Formula  Space group  Case  Method  Volume [Å^3/atom]  observed
CaC2-type barium peroxide  -  +1.2% biaxial strain in the (001) plane  SevenNet-0 (machine-learned potential)  17.7  unstrained BaO2 (I4/mmm): volume 16.52 Å³/atom (diffraction)
cubic lithium arsenide (Li$_{3}$As)  No. 225  -  PBEsol  14.3  Li3As (P63/mmc): volume 16.27 Å³/atom (diffraction)
antifluorite lithium telluride  -  -1.2% uniaxial strain along [111]  PBE  22.9  unstrained Li2Te (Fm-3m): volume 22.93 Å³/atom (diffraction)
tetragonal AlIn  No. 123  -  rSCAN  21.5  -
HfTaC2  P4/mmm  -  PBEsol  11.5  -
rock-salt lead selenide  No. 225  -  PBEsol  28.3  volume 28.67 Å³/atom (298 K, diffraction)
ZnPt  Pm-3m  -  revPBE  14.9  ZnPt (P4/mmm): volume 14.40 Å³/atom (diffraction)
2H-silicon carbide  -  at 2 GPa  r2SCAN  10.2  SiC (P63mc) at ambient pressure: volume 10.34 Å³/atom (diffraction)
cubic Pt$_{7}$Li  No. 225  -  PET-OMAD-S (machine-learned potential)  14.5  volume 14.41 Å³/atom (diffraction)
cubic VFeSb  No. 216  -  rSCAN  15.9  -
trigonal Cu$_{2}$Al$_{3}$  No. 164  -1% biaxial strain in the (0001) plane  EAM (force field)  13.6  -
zinc-blende beryllium sulfide  No. 216  +0.8% uniaxial strain along [111]  PET-MAD-S 1.6 (machine-learned potential)  14.5  -
trigonal MgZnSSe  No. 156  -  LDA  21.8  -
rutile SnO2  P42/mnm  -4.5% biaxial strain in the (001) plane  LDA  11.1  unstrained SnO2 (P42/mnm): volume 11.91 Å³/atom (diffraction)
trigonal AlBNP  No. 156  at 8 GPa  PBEsol  11.0  -
B6P  R-3m  -  PBEsol  8.7  -